{"formula": "NiF4", "sg": "P-1, triclinic", "xc": "rVV10", "remark": "doubtful: it relaxed to a cell whose proportions differ from the given one's by over 8%", "computed max. energy gap near EF [eV]": 1.448, "computed E_gap (HOMO-LUMO) [eV]": 1.448}
{"formula": "Cs2MoCl4I2", "sg": "I4/mmm, tetragonal", "case": "point defect V_Cs[0], 36-atom host supercell", "xc": "HSE", "remark": "doubtful", "computed max. energy gap near EF [eV]": 0.931}
{"formula": "Ca3V2O8", "sg": "C2/m", "case": "Ti substituting for V, 1 in 8", "xc": "HSE", "computed max. energy gap near EF [eV]": 3.082, "computed E_gap (HOMO-LUMO) [eV]": 2.126, "net spin magnetic moment per cell [μ_B]": 1, "largest local spin magnetic moment μ_spin [μ_B]": 0.777, "experimental value": "undoped Ca3V2O8 (R3c): optical gap = 3.55 eV (powder, UV-vis diffuse reflectance onset)"}
{"formula": "cubic BaZrO3", "sg": "Pm-3m, cubic", "case": "point defect Mg_Ba, 1-in-8 replacement", "xc": "GW (G0W0 from HSE06)", "computed max. energy gap near EF [eV]": 5.327, "computed E_gap (HOMO-LUMO) [eV]": 5.327, "experimental value": "undoped BaZrO3 (cubic perovskite, Pm-3m): band gap = 4.76 eV (UV-visible transmittance)"}
{"formula": "Na2MnSnSe4", "sg": "I-4, tetragonal", "xc": "DD-RSH-CAM", "computed max. energy gap near EF [eV]": 2.890, "computed E_gap (HOMO-LUMO) [eV]": 2.890, "largest local spin magnetic moment μ_spin [μ_B]": 4.611}
{"formula": "HfTi2SiO8", "sg": "P2, monoclinic", "xc": "HSE", "computed max. energy gap near EF [eV]": 4.187, "computed E_gap (HOMO-LUMO) [eV]": 4.187}
{"formula": "PdPt3S4", "sg": "P4_2/m, tetragonal", "case": "point defect V_Pt[0] (site 1 of 2), 32-atom host supercell", "xc": "r²SCAN", "computed max. energy gap near EF [eV]": 0.481, "computed E_gap (HOMO-LUMO) [eV]": 0.000}
{"formula": "K4H4Se2Mo5O23", "sg": "C2, monoclinic", "case": "point defect N_O (site 1 of 24), 1-in-46 replacement", "xc": "HSE", "computed max. energy gap near EF [eV]": 3.837, "computed E_gap (HOMO-LUMO) [eV]": 3.837, "net spin magnetic moment per cell [μ_B]": 1, "largest local spin magnetic moment μ_spin [μ_B]": 0.322}
{"formula": "Sr2FeO3F", "sg": "I4mm, tetragonal", "case": "point defect Ru_Fe, 1-in-4 replacement", "xc": "GW (G0W0 from r²SCAN)", "computed max. energy gap near EF [eV]": 1.785, "computed E_gap (HOMO-LUMO) [eV]": 1.785}
{"formula": "Hf3PtS8", "sg": "C2/m", "case": "As substituting for S (site 3 of 4), 1 in 24", "xc": "r²SCAN+D3(BJ)", "computed max. energy gap near EF [eV]": 0.399, "computed E_gap (HOMO-LUMO) [eV]": 0.326}
{"formula": "BeCdGeO4", "sg": "I-4, tetragonal", "case": "point defect B_Be, 1-in-5 replacement", "xc": "HSE", "computed max. energy gap near EF [eV]": 3.897, "computed E_gap (HOMO-LUMO) [eV]": 0.000}
{"formula": "Ca2VO3", "sg": "Immm", "xc": "r²SCAN+D3(BJ)-ATM", "computed max. energy gap near EF [eV]": 2.196, "computed E_gap (HOMO-LUMO) [eV]": 2.196}